Simulation summary

* CsRbNiF6 in F-43m: PBE calculated maximum bandgap in the neighbourhood of the Fermi energy 1.810 eV, calculated E_LUMO − E_HOMO 1.810 eV
* Sc2Ge2Te5 in P-3m1, neutral vacancy on the Sc sublattice, cell size N_atoms = 36: LDA (remark: doubtful: the moment doesn't fit the electron count, so bands are partly filled on this k-mesh) calculated maximum bandgap in the neighbourhood of the Fermi energy 0.525 eV, calculated E_LUMO − E_HOMO 0.000 eV
* MgCd2SeTe2 in P3m1, Bi substituting for Se, 1 in 4: HSE06 (remark: doubtful) calculated maximum bandgap in the neighbourhood of the Fermi energy 0.540 eV
* KPt2S3 in R-3m, Se substituting for S, 1 in 12: r2SCAN calculated maximum bandgap in the neighbourhood of the Fermi energy 1.335 eV, calculated E_LUMO − E_HOMO 1.335 eV
* SnSi2O6 in C2, Ga atom occupying a Sn lattice site, substitution level 1/4: PBE+D3(BJ) calculated maximum bandgap in the neighbourhood of the Fermi energy 3.207 eV, calculated E_LUMO − E_HOMO 0.000 eV
* BN in F-43m: LDA calculated maximum bandgap in the neighbourhood of the Fermi energy 4.444 eV, calculated E_LUMO − E_HOMO 4.444 eV; vs measured: band gap 6.4 eV (zincblende, 300 K, indirect)
* GeTiO3, Sb atom occupying a Ge lattice site in a sheet, 25% Sb-doped: LDA calculated maximum bandgap in the neighbourhood of the Fermi energy 1.653 eV, calculated E_LUMO − E_HOMO 0.000 eV
* Cd3SeTe2 in P3m1, neutral antisite Te on the Se sublattice (site 2 of 2), cell size N_atoms = 36: PBE0@PBE calculated maximum bandgap in the neighbourhood of the Fermi energy 1.845 eV, calculated E_LUMO − E_HOMO 1.845 eV
* Ta2O5 in Cmmm, Nb atom occupying a Ta lattice site, substitution level 1/8: PBE0@PBE calculated maximum bandgap in the neighbourhood of the Fermi energy 4.589 eV, calculated E_LUMO − E_HOMO 4.589 eV; vs measured: Ta2O5 (phase not stated): band gap 4.0 eV (n-type)
* Cd3HgS4 in P3m1, neutral antisite Hg on the Cd sublattice (site 3 of 3), cell size N_atoms = 32: PBE+D3 calculated maximum bandgap in the neighbourhood of the Fermi energy 0.757 eV, calculated E_LUMO − E_HOMO 0.757 eV
* ZrTiO4 in Pmn21, Nb atom occupying a Ti lattice site, substitution level 1/4: PBEsol+U (remark: doubtful: the moment doesn't fit the electron count, so bands are partly filled on this k-mesh) calculated maximum bandgap in the neighbourhood of the Fermi energy 3.106 eV, calculated E_LUMO − E_HOMO 0.000 eV; vs measured: undoped ZrTiO4 (alloy, Pbcn): band gap 3.65 eV (diffuse reflectance at room temperature)
* InTe in P-6m2: HSE06@PBE calculated maximum bandgap in the neighbourhood of the Fermi energy 0.711 eV, calculated E_LUMO − E_HOMO 0.711 eV; vs measured: InTe (I4/mcm): band gap 0.22 eV (polycrystal, optical absorption)